Simulation summary

Crystal & Symmetry & Case & experimental value & Theory & Remark & Result \\
\hline
tetragonal Ga2 Se2 Te1 & I41md & - & a = 7.261, c = 10.72 Å (diffraction) & DFT-r2SCAN & - & lattice constant a 7.343 Å; lattice constant c 10.82 Å \\
tetragonal Al4 Ni3 Rh1 & P4/mmm & Pd replacing Rh, 1 out of 4 & - & DFT-r2SCAN & - & lattice constant a 2.901 Å; lattice constant c 11.59 Å; mean distance from the doped site to its 8 nearest neighbours 2.594 Å; change in volume per atom 0.431 % \\
orthorhombic Ba2 Mn1 Te3 & Pnma & Sb replacing Te (site 3 of 3), 1 out of 24 & - & DFT-r2SCAN & not the ground state & lattice constant a 9.797 Å; lattice constant b 4.787 Å; lattice constant c 19.06 Å; mean distance from the doped site to its nearest neighbour 2.653 Å; change in volume per atom -0.104 % \\
hexagonal Ni3Sn & - & - & a = 5.3 Å (LT, Mg3Cd type, XRD) & DFT-r2SCAN & - & lattice constant a 5.250 Å; lattice constant c 4.210 Å; density 9.741 g/cm³; mean distance to the nearest neighbour 2.541 Å; shortest distance between two atoms 2.512 Å \\